Computed values

1. ZrV5 (space group Cmmm): BLYP density of electronic states g(E) within roughly 0.2 eV on either side of the Fermi level 1.743 states/eV per atom
2. CdAt3 (space group No. 5): PBEsol+SOC (remark: doubtful: it includes the strain energy of another functional's geometry) formation energy per atom -0.20 eV per atom
3. Cs2AgAuCd2Se4 (space group C2/m): PBEsol+D3 (remark: doubtful: it includes the strain energy of another functional's geometry) E_mix (ref. CsAuCdSe2 and CsAgCdSe2, both Cmme) -1.208 meV atom⁻¹
4. SrCoSi (space group No. 129): BEEF-vdW density of electronic states g(E) within roughly 0.2 eV on either side of the Fermi level 0.595 states/eV per atom
5. Au3Cu (space group No. 123): EAM (force field) mean atomic volume 15.7 Å³ per atom [experiment: Au3Cu (Pm-3m): volume = 15.58 Å³/atom (diffraction)]
6. CaZn2WO6 (space group No. 146): LDA (remark: doubtful: it includes the strain energy of another functional's geometry) formation energy per atom -2.38 eV per atom
7. Al5P2AsSb2 (space group No. 160), -3% biaxial strain in the (0001) plane: r²SCAN+SOC strain energy 22.28 meV atom⁻¹, mean biaxial stress (tension positive) -5.078 GPa
8. TaVMoRu (space group No. 216): SCAN mean atomic volume 14.9 Å³ per atom
9. ZrTi5C6 (space group No. 164): HSEsol density of electronic states g(E) within roughly 0.4 eV on either side of the Fermi level 0.106 states/eV per atom
10. Y2Se2Te (space group No. 164): r2SCAN (remark: without LO-TO splitting) ω_max(Γ) 199 cm-1
11. Mg3Sc4Ru (space group No. 123): PBEsol+DMFT theoretical band gap 0.00 eV
12. PdCd (space group No. 62): SevenNet-0 (machine-learned potential) (remark: without LO-TO splitting) ω_max(Γ) 164 cm-1
13. Cd4Al3GaAs4O4 (space group No. 1): PBEsol mean atomic volume 18.7 Å³ per atom
14. TaRhPdAg (space group Pmmm): optPBE-vdW formation energy per atom -0.11 eV per atom
15. WP2 (space group Immm), on the lattice of TaP2: r2SCAN density of electronic states g(E) within roughly 0.2 eV on either side of the Fermi level 0.535 states/eV per atom, ħω_p (directional average) 3.748 eV, ⟨ρλ⟩ (orientational average) 15.30 10⁻¹⁶ Ω m²
16. 15R-SiC (space group R3m), -0.8% biaxial strain in the (11-20) plane: PBEsol (remark: without LO-TO splitting) ω_max(Γ) 940 cm-1 [experiment: unstrained SiC (15R, R3m): highest zone-centre phonon = 965 cm⁻¹ (Raman)]
17. LiBaAlSb2 (space group No. 119): PBEsol Hill shear modulus 21.68 GPa, VRH Young's modulus 55.24 GPa, elastic stiffness c11 85.86 GPa, elastic stiffness c12 13.88 GPa, elastic stiffness c13 25.78 GPa, elastic stiffness c33 65.14 GPa
18. NiCuIn4 (space group No. 97): PBEsol formation energy per atom -0.08 eV per atom
19. NaLiZrSe3 (space group C2/m): evGW0@r²SCAN theoretical band gap 2.25 eV
20. RbScGeCl6 (space group No. 149), -0.75% biaxial strain in the (10-10) plane: HSE06 mean atomic volume 31.9 Å³ per atom
21. Be4Se3O (space group No. 215): r²SCAN+D4 hole effective mass (harmonic mean over directions) 0.470 m_e, highest zone-center phonon frequency of the computed cell 662.0 cm-1
22. La2TeSeH2 (space group No. 187): HSE06 theoretical band gap 2.48 eV
23. NiSi (space group No. 74), on the lattice of NiAl: r2SCAN (remark: doubtful: it relaxed to a cell whose proportions differ from the given one's by over 8%) density of electronic states g(E) within roughly 0.2 eV on either side of the Fermi level 0.492 states/eV per atom, mean magnitude of the group velocity on the Fermi surface 4.647 10⁵ m/s, ħω_p (directional average) 5.912 eV, ⟨ρλ⟩ (orientational average) 8.661 10⁻¹⁶ Ω m² [experiment: unstrained NiSi (Pnma): plasma energy = 3.8 eV (Drude fit to optical constants)]
24. NbCd3 (space group No. 221): HSE06 wavenumber of the lowest-lying optical phonon at the Brillouin zone centre (negative if imaginary) 106.1 cm-1